Calculated properties

DFT-PBE run on TiVP2 [Imm2], +0.8% biaxial strain in the (010) plane finished: net magnetic moment μ = 0.1 μB per atom
DFT (LDA) run on orthorhombic Se8Ti2VW [Cmm2, no. 35] finished: net magnetic moment μ = 0.0 μB per atom
DFT-PBEsol run on antiperovskite CGaMn3 [Pm-3m, no. 221], constrained to the Mn3AlC lattice finished: net magnetic moment μ = 0.8 μB per atom [lab value: unstrained CGaMn3 (Pm-3m): saturation moment per atom = 0.6622 μB (powder, in a saturating field, 4.2 K, high-field magnetisation)]
DFT-PBEsol run on BrClFe, 2D form finished: net magnetic moment μ = 1.3 μB per atom